[DFT-r2SCAN] ordered Mg₀.₅Zn₀.₅Se (P3m1): volume per atom = 24.5 Å3/atom
[PBEsol+D3(BJ)] H₅NCl₂ (Imm2), at 4 GPa: volume per atom = 11.2 Å3/atom
[DFT-HSE06] VNi₆Bi (P4/mmm), -1% biaxial strain in the (001) plane: volume per atom = 12.1 Å3/atom
[DFT-HSE06] MoB₂ (P6₃/mmc): volume per atom = 9.0 Å3/atom [measured: MoB2 (P6/mmm): volume 8.36 Å³/atom (diffraction)]
[DFT (LDA)] Ca₂Al₂Se₅ (P-3m1): volume per atom = 24.8 Å3/atom
[r2SCAN+D3(BJ)-ATM] α-NO₂: volume per atom = 12.8 Å3/atom [measured: volume 12.94 Å³/atom (100 K, diffraction)]
[SevenNet-0 (machine-learned potential)] PbGe₂Te₃ (Cm), -1% biaxial strain in the (001) plane: volume per atom = 30.8 Å3/atom
[DFT-PBEsol] ScTiPt₄Al₂ (P4/mmm): volume per atom = 15.4 Å3/atom
[DFT (LDA)] Cs3Au2Cl (Immm): volume per atom = 40.1 Å3/atom
[DFT-r2SCAN] Bi₂Si₂O₇ (C2/m), at 12 GPa: volume per atom = 11.9 Å3/atom
[PET-OMat-S+D3(BJ) (machine-learned potential)] ilmenite-type MgGeO3 (R-3): volume per atom = 9.9 Å3/atom [measured: volume 9.67 Å³/atom (diffraction)]
[DFT-HSE06] Na₂TlInBr₄ (P2/m), +3% uniaxial strain along [100]: volume per atom = 32.7 Å3/atom
[r2SCAN+D3(BJ)] SOF2 (Pca21): volume per atom = 16.5 Å3/atom
[PET-OMat-S (machine-learned potential)] MgRuNi₂C (P4/mmm): volume per atom = 11.8 Å3/atom
[DFT-PBEsol] KScCdF₆ (P312): volume per atom = 17.4 Å3/atom
[DFT-PBEsol] YScAl₂N₄ (C2/m): volume per atom = 10.6 Å3/atom